{"compound": "CrMoP8", "space_group": "C2", "method": "HSE", "remark": "doubtful", "calculated bandgap [eV]": 0.2}
{"compound": "27H-SiC", "space_group": "P3m1", "experiment": "SiC (3C): band gap = 2.3 eV (indirect; same value listed for 0 K and room temperature)", "method": "HSE", "calculated bandgap [eV]": 2.9}
{"compound": "Fe3 V1", "space_group": "I4/mmm", "system": "on the lattice of VPt3", "method": "DFT-LDA", "remark": "doubtful", "calculated bandgap [eV]": 0.0}
{"compound": "Al5 As1 N4", "space_group": "R-3m", "method": "HSE", "calculated bandgap [eV]": 0.0}
{"compound": "CaIn2S4", "space_group": "I422", "experiment": "CaIn2S4 (Fd-3m): band gap = 1.98 eV", "method": "GW (G0W0@HSE06)", "calculated bandgap [eV]": 3.6}
{"compound": "Ni2SiO4", "space_group": "Fd-3m", "system": "+1% biaxial strain in the (001) plane", "method": "HSE", "calculated bandgap [eV]": 4.6}
{"compound": "Co2 Ge1 Pt2 Si3", "space_group": "Pm", "method": "optB88-vdW", "calculated bandgap [eV]": 0.0}
{"compound": "parawollastonite-type cadmium metasilicate", "system": "+2% uniaxial strain along [010]", "experiment": "unstrained CdSiO3 (P21/c): band gap = 5.1 eV (powder, 10 K, synchrotron UV-VUV luminescence excitation edge)", "method": "HSE", "calculated bandgap [eV]": 4.4}